Calculated properties

NaHf2N3 [P6_3/mmc] | DFT-r2SCAN | calculated minimum vertical gap between the valence and conduction bands: 2.90 eV
AlF3 [Pnma] | DFT-HSE06 | calculated minimum vertical gap between the valence and conduction bands: 9.14 eV [expt.: AlF3 (R-3c): band gap = 11.0 eV (approximate value)]
Ba3Si4S [I4/mcm] | DFT-HSE06 | calculated minimum vertical gap between the valence and conduction bands: 1.18 eV
Li2ZrCl6 [P4_2/mnm] | DFT-HSE06 | calculated minimum vertical gap between the valence and conduction bands: 4.33 eV
LaTa3Se6 [P63/mcm] | DFT-HSE06 | calculated minimum vertical gap between the valence and conduction bands: 1.08 eV | calculated E_g (with SOC): 0.62 eV
SrSiO3 [Cmcm] | DFT-HSE06 | calculated minimum vertical gap between the valence and conduction bands: 6.44 eV
Gd3BiO6 [P-3m1] | DFT-HSE06 | calculated minimum vertical gap between the valence and conduction bands: 3.48 eV
Na2Si3O7 [Cmc2_1] | DFT-HSE06 | calculated minimum vertical gap between the valence and conduction bands: 6.65 eV
InO(NO3) [P-1] | DFT-HSE06 | calculated minimum vertical gap between the valence and conduction bands: 4.10 eV | calculated E_g (with SOC): 3.83 eV
SrPbSiO5 [C2/c] | DFT-r2SCAN | calculated minimum vertical gap between the valence and conduction bands: 2.27 eV
InSbSe3 [R-3] | r2SCAN+rVV10 | calculated minimum vertical gap between the valence and conduction bands: 0.97 eV [expt.: InSbSe3 (Pnma): band gap = 0.92 eV (optical measurement)]
MgZn7Ge4O16 [P2] | DFT-HSE06 | calculated minimum vertical gap between the valence and conduction bands: 3.85 eV
Be2SnSiSbAs3 [P222_1] | DFT-HSE06 | calculated minimum vertical gap between the valence and conduction bands: 1.09 eV | calculated E_g (with SOC): 0.96 eV
La2ZnO4 [I4/mmm] | DFT-r2SCAN | calculated minimum vertical gap between the valence and conduction bands: 1.95 eV | calculated E_g (with SOC): 1.06 eV
NiAs-type MgTe | DFT-HSE06 | calculated minimum vertical gap between the valence and conduction bands: 2.82 eV [expt.: MgTe (F-43m): band gap = 3.5 eV (quoted in the Experimental column of Table 1)]
Cu4O3 [I4_1/amd] | DFT-HSE06 | calculated minimum vertical gap between the valence and conduction bands: 2.50 eV [expt.: Cu4O3 (paramelaconite, I41/amd): smallest direct gap = 1.37 eV (film, 300 K, UV-Vis-NIR transmission and reflectance)]